Simulation summary

Task: estimate the PBE0 result for SnCa<sub>4</sub>GeTe<sub>6</sub> [C2/m].
Answer: cell volume per atom 31.6 Å³ per atom

Q: What does PET-MAD-S 1.6 (machine-learned potential) give for AgK<sub>2</sub>Fr<sub>3</sub>P<sub>2</sub> [R-3m]?
A: The cell volume per atom is 36.1 Å³ per atom.

Task: estimate the SOGGA11 result for Mo<sub>10</sub>B<sub>4</sub>AsP [I422].
Answer: cell volume per atom 12.7 Å³ per atom

Q: What does PBEsol give for AuMgP [P3m1]?
A: The cell volume per atom is 19.8 Å³ per atom.

Q: What does PET-MAD-S 1.6+D3(BJ) (machine-learned potential) give for GaSF [R3m]?
A: The cell volume per atom is 19.0 Å³ per atom.

Task: estimate the MACE-MPA-0 (machine-learned potential) result for AgPdO<sub>2</sub> [P2/m].
Answer: cell volume per atom 13.8 Å³ per atom

Q: What does BEEF-vdW give for Ni<sub>2</sub>Cu<sub>2</sub>ScLa [P-3m1]?
A: The cell volume per atom is 18.0 Å³ per atom.

Task: estimate the PET-OMat-S+D3(BJ) (machine-learned potential) result for VSc<sub>2</sub>AsO<sub>8</sub> [I-4m2].
Answer: cell volume per atom 11.9 Å³ per atom

Q: What does MACE-MPA-0 (machine-learned potential) give for MoNiP [P-62m]?
A: The cell volume per atom is 12.0 Å³ per atom.
When it is measured, the volume is 12.24 Å³/atom (diffraction).

Q: What does r2SCAN give for silver antimony sulfide (AgSbS<sub>2</sub>) [P4mm]?
A: The cell volume per atom is 22.2 Å³ per atom.
As measured, AgSbS2 (C2/c) has a volume of 23.17 Å³/atom (diffraction).

Q: What does r2SCAN give for NiCu<sub>3</sub>Co<sub>6</sub>Ru<sub>6</sub> [Fmm2] (remark: doubtful)?
A: The cell volume per atom is 12.2 Å³ per atom.

Q: What does r2SCAN give for NbTaGa<sub>2</sub>Sr<sub>2</sub>O<sub>10</sub> [P-1]?
A: The cell volume per atom is 13.7 Å³ per atom.

Q: What does PET-OMat-S (machine-learned potential) give for InPd2SnBi [C2/m]?
A: The cell volume per atom is 23.2 Å³ per atom.

Task: estimate the r2SCAN result for Cu<sub>3</sub>S<sub>2</sub>Cl<sub>2</sub> [I2<sub>1</sub>3].
Answer: cell volume per atom 20.4 Å³ per atom

Q: What does HSE06 give for Pb<sub>5</sub>SSe<sub>2</sub>Te<sub>2</sub> [Immm]?
A: The cell volume per atom is 30.9 Å³ per atom.

Q: What does PBEsol give for InCu<sub>3</sub> [Immm]?
A: The cell volume per atom is 13.6 Å³ per atom.

Q: What does PET-OMAD-S (machine-learned potential) give for TaAu5 [P-62m]?
A: The cell volume per atom is 16.8 Å³ per atom.

Task: estimate the PET-OMat-S (machine-learned potential) result for Au<sub>3</sub>Ba<sub>4</sub> [C2/m].
Answer: cell volume per atom 43.7 Å³ per atom

Q: What does PET-OMat-S+D3(BJ) (machine-learned potential) give for HgZn4STe4 [I-4]?
A: The cell volume per atom is 27.3 Å³ per atom.

Q: What does EAM (force field) give for TiPd [P21/m] (remark: doubtful)?
A: The cell volume per atom is 16.6 Å³ per atom.
As measured, TiPd (Pm-3m) has a volume of 16.08 Å³/atom (diffraction).

Q: What does PBEsol give for Al<sub>4</sub>GaP<sub>2</sub>As<sub>3</sub> [Imm2]?
A: The cell volume per atom is 21.8 Å³ per atom.

Task: estimate the PET-OMat-S (machine-learned potential) result for Cs2TaBr6 [P-3m1].
Answer: cell volume per atom 38.4 Å³ per atom

Task: estimate the r2SCAN result for Bi<sub>3</sub>Ba [Pm-3m].
Answer: cell volume per atom 34.1 Å³ per atom

Task: estimate the r²SCAN+rVV10 result for Al<sub>2</sub>Ru<sub>3</sub>Ti [Cmmm].
Answer: cell volume per atom 13.5 Å³ per atom